First-principles data

With DFT-LDA, we obtain for the (110) surface of CoNiGeSi [P4mm] (6.6 Å film) a work function of 5.0 eV.
Calculations on trigonal H<sub>2</sub>FeO<sub>2</sub> [P-3m1, No. 164] with hybrid DFT (HSE06) yield a largest spin moment on one atom of 3.509 μB. In experiments on it, the ordered moment is 3.5 μB (for Fe, 10 K, neutron powder diffraction).
With DFT (PBEsol), we obtain for monoclinic ordered LaIn<sub>0.5</sub>Ga<sub>5.5</sub> [Cm, No. 8] (remark: doubtful: the cell and its end members may not have kept one structure) an energy of mixing from LaIn6 and LaGa6 in the P4/nbm structure of 1.219 meV/atom.
With DFT (PBEsol), we obtain for beta-iron monoboride (0 0 1) (8.0 Å film) a density of states within about 0.2 eV of the Fermi level of 0.642 states/eV per atom, a spin polarisation near the Fermi level of -34.14 % and a largest spin moment on one atom of 2.126 μB.
Calculations on orthorhombic Hf<sub>2</sub>Zr<sub>3</sub>C<sub>2</sub>N<sub>3</sub> (0 1 0) [Immm, No. 71] (9.1 Å film) with DFT (PBEsol) yield a calculated band gap of 0.0 eV.
Calculations on monoclinic PtPdSi<sub>2</sub> [P2<sub>1</sub>/m, No. 11] with DFT (PBEsol) yield a density of states within about 0.2 eV of the Fermi level of 0.249 states/eV per atom.
Calculations on trigonal ordered Cd<sub>0.5</sub>Zn<sub>0.5</sub>Te (11-20) [P3m1, No. 156] (4.4 Å film) with hybrid DFT (HSE06) yield an ionization energy of 6.1 eV.
Calculations on wurtzite aluminum arsenide [P6<sub>3</sub>mc, No. 186] with LAK yield a calculated smallest direct gap of 2.675 eV. Experiment gives AlAs (F-43m) a smallest direct gap of 3.02 eV.
With DFT (PBEsol), we obtain for a F atom occupying an O lattice site in t-hafnium oxide (under -3% of biaxial strain in the (001) plane, 6.25% F) a lattice constant a of 3.446 Å, a lattice constant c of 5.207 Å, a mean distance from the doped site to its 2 nearest neighbours of 2.092 Å and a change in volume per atom of -0.042 %.
Calculations on orthorhombic ordered Hf<sub>0.5</sub>Ti<sub>1.5</sub>N [Amm2, No. 38] with rev-vdW-DF2 yield a density of states within about 0.4 eV of the Fermi level of 0.507 states/eV per atom.
With DFT (PBE), we obtain for the (11-20) surface of Cd2SSe [P3m1] (4.3 Å film) a surface energy of 0.2 J/m².
Calculations on neutral interstitial C in A15 niobium-germanium (32-atom cell, Nb-rich) with DFT (PBEsol) yield a formation energy of 1.2 eV.
With DFT (PBEsol), we obtain for orthorhombic WRuO<sub>4</sub> (0 1 0) [Cmmm, No. 65] (3.4 Å film) a density of states within about 0.2 eV of the Fermi level of 1.056 states/eV per atom.
With DFT (PBE), we obtain for NaBiO2 [C2/c] a shortest distance between two atoms of 2.140 Å.
With HSE06@PBE, we obtain for orthorhombic Cd<sub>3</sub>SeS<sub>2</sub> (1 0 0) [Imm2, No. 44] (8.4 Å film) an electron affinity of 4.1 eV.
With SevenNet-l3i5 (machine-learned potential), we obtain for trigonal GaAlNP (11-20) [P3m1, No. 156] (6.9 Å film) a surface energy of 0.3 J/m².
With PBE+D3(BJ), we obtain for In_Mo (site 3 of 3) in Mo3ReS8 [Pmm2, No. 25] (1 in every 6 substituted) a density of states within about 0.4 eV of the Fermi level of 0.467 states/eV per atom.
Calculations on a Cu dopant on a Fe site in a sheet of FeCoTe2 (in-plane strain εxx = εyy = +0.75%, 11.1% Cu) with DFT (PBEsol) (remark: doubtful: the cells may be in different spin or electronic states, so their differences needn't come from the stated change) yield a work function of 4.2 eV.
Calculations on monoclinic Ti<sub>3</sub>F<sub>6</sub>Br<sub>4</sub>Cl<sub>2</sub> [C2/m, No. 12] with r²SCAN+D3(BJ)-ATM (remark: doubtful) yield an electron effective mass of 1.50 electron masses.
With DFT (PBE), we obtain for the (0 1 0) surface of orthorhombic WP<sub>2</sub> (tungsten diphosphide) [Cmc2<sub>1</sub>, No. 36] (22.2 Å film) (remark: doubtful: it includes the strain energy of another functional's geometry) a surface energy of 1.4 J/m².
With optB88-vdW, we obtain for monoclinic In<sub>3</sub>Ga<sub>2</sub>AlP<sub>6</sub> [Pm, No. 6] a hole mass (harmonic mean over directions) of 0.181 m_e.
Calculations on a Mn atom occupying a Co lattice site (site 4 of 8) in orthorhombic TaNb<sub>2</sub>Co<sub>8</sub>Ni [Pmm2, No. 25] (6.25% Mn) with DFT-LDA (remark: doubtful) yield a net spin moment of the cell of 2.897 μB.
Calculations on a S atom occupying a P lattice site (next to 1 Al and 3 Ga) in trigonal Ga<sub>2</sub>AlP<sub>2</sub>Sb [P3m1, No. 156] (1 in 8) with DFT (PBEsol) (remark: doubtful: it includes the strain energy of another functional's geometry) yield a substitution energy of 0.1 eV.
Calculations on monoclinic VNbO<sub>4</sub> [P2<sub>1</sub>, No. 4] with DFT (r2SCAN) yield a density of states within about 0.4 eV of the Fermi level of 0.242 states/eV per atom, a spin polarisation near the Fermi level of 89.26 % and a largest spin moment on one atom of 1.413 μB.